r2SCAN+rVV10 gives portlandite calcium hydroxide a ratio of bulk modulus to shear modulus of 1.72, a longitudinal speed of sound of 5.73 km/s, a transverse elastic wave velocity vt of 3.28 km/s, a Debye-averaged speed of sound of 3.64 km/s, a characteristic Debye temperature Θ of 495 K and a lower limit of lattice thermal conductivity of 1.4 W/m-K. Experimentally, Ca(OH)2 (P-3m1) has a longitudinal speed of sound of 5.2 km/s (single crystal, Brillouin scattering) and a transverse speed of sound of 3.08 km/s (single crystal, Brillouin scattering). r²SCAN gives cubic FeSeS (P213) a ratio of bulk modulus to shear modulus of 1.12, a longitudinal speed of sound of 6.90 km/s, a transverse elastic wave velocity vt of 4.41 km/s, a Debye-averaged speed of sound of 4.85 km/s, a characteristic Debye temperature Θ of 591 K and a lower limit of lattice thermal conductivity of 1.5 W/m-K. r²SCAN gives orthorhombic Ta2Co3Rh3 intermetallic (Pmmm) (remark: metallic, and in good metals electrons carry most of the heat) a ratio of bulk modulus to shear modulus of 2.11, a longitudinal speed of sound of 5.42 km/s, a transverse elastic wave velocity vt of 2.92 km/s, a Debye-averaged speed of sound of 3.26 km/s, a characteristic Debye temperature Θ of 408 K and a lower limit of lattice thermal conductivity of 1.1 W/m-K. r²SCAN predicts that tetragonal SrAgGa6 intermetallic (P4/mmm) (remark: metallic, and in good metals electrons carry most of the heat) has a ratio of bulk modulus to shear modulus of 2.74, a longitudinal speed of sound of 3.82 km/s, a transverse elastic wave velocity vt of 1.89 km/s, a Debye-averaged speed of sound of 2.13 km/s, a characteristic Debye temperature Θ of 232 K and a lower limit of lattice thermal conductivity of 0.57 W/m-K. r²SCAN predicts that rhombohedral Sr2Zn7 intermetallic (R-3m) (remark: metallic, and in good metals electrons carry most of the heat) has a ratio of bulk modulus to shear modulus of 1.97, a longitudinal speed of sound of 3.93 km/s, a transverse elastic wave velocity vt of 2.16 km/s, a Debye-averaged speed of sound of 2.41 km/s, a characteristic Debye temperature Θ of 267 K and a lower limit of lattice thermal conductivity of 0.63 W/m-K. r²SCAN predicts that MnRh4CuAl2 (P4/mmm) (remark: metallic, and in good metals electrons carry most of the heat) has a ratio of bulk modulus to shear modulus of 2.15, a longitudinal speed of sound of 6.02 km/s, a transverse elastic wave velocity vt of 3.22 km/s, a Debye-averaged speed of sound of 3.60 km/s, a characteristic Debye temperature Θ of 453 K and a lower limit of lattice thermal conductivity of 1.2 W/m-K. r²SCAN predicts that hexagonal iron germanide (P6/mmm) (remark: metallic, and in good metals electrons carry most of the heat) has a ratio of bulk modulus to shear modulus of 1.79, a longitudinal speed of sound of 5.28 km/s, a transverse elastic wave velocity vt of 2.99 km/s, a Debye-averaged speed of sound of 3.33 km/s, a characteristic Debye temperature Θ of 405 K and a lower limit of lattice thermal conductivity of 1.0 W/m-K. Measurements on FeGe (P6/mmm) find a mean speed of sound of 3.06 km/s (powder, 298 K, 57Fe nuclear inelastic scattering). Measurements on FeGe (cubic B20, P213) find a Debye temperature of 390 K (single crystal, calorimetric, low-temperature specific heat). r²SCAN gives tetragonal La8PtGe5 (lanthanum platinum germanide) (I-4) (remark: metallic, and in good metals electrons carry most of the heat) a ratio of bulk modulus to shear modulus of 2.08, a longitudinal speed of sound of 3.56 km/s, a transverse elastic wave velocity vt of 1.93 km/s, a Debye-averaged speed of sound of 2.15 km/s, a characteristic Debye temperature Θ of 208 K and a lower limit of lattice thermal conductivity of 0.43 W/m-K.